First-principles data

| Crystal | Space group | System | Method | Result | experimental value |
|---|---|---|---|---|---|
| N | #15 | at 4 GPa | DD-r²SCANH | calculated energy band gap 12.83 eV | N2 (Pa-3): optical gap = 8.5 eV (film, 6 K, VUV absorption) |
| Co3Ni2Si5 | C2/m | - | MACE-MPA-0 (machine-learned potential) | minimum optical phonon frequency ω_min at the Γ point (imaginary modes negative) 76.03 1/cm | - |